With SCAN+rVV10, we obtain for InAl$_2$NAs$_2$ (space group I$\bar{4}$m2, no. 119) (+2% isotropic strain within the (001) plane) a computed smallest direct gap of 0.147 eV.

Calculations on HgSiN$_2$ (space group I$\bar{4}$2d, no. 122) (lattice parameters set to CdSiN$_2$ values) with DD-RSH-CAM yield a computed smallest direct gap of 2.840 eV.

With WC, we obtain for AgAlS$_2$ (space group P3m1, no. 156) a computed smallest direct gap of 1.841 eV. As measured, AgAlS2 (chalcopyrite, I-42d) has a band gap of 3.13 eV.

Calculations on LiCdSeI (space group R3m, no. 160) (lattice parameters set to LiHgSeI values) with GW (G0W0@PBE) yield a computed smallest direct gap of 2.392 eV.

Calculations on Se (space group P3121) with DFT-LDA yield a computed smallest direct gap of 0.233 eV. In the lab, it shows a smallest direct gap of 1.95 eV (at an unstated temperature).

With r2SCAN+D3(BJ), we obtain for LiGaSiSe4 (space group I-4) a computed smallest direct gap of 3.215 eV.

Calculations on Ba$_6$SeTe$_3$S$_2$ (space group C2, no. 5) with HSE06 hybrid DFT yield a computed smallest direct gap of 2.588 eV.

Calculations on Mg$_2$ZrO$_4$ (space group Pbam, no. 55) with HSE06 hybrid DFT yield a computed smallest direct gap of 5.537 eV.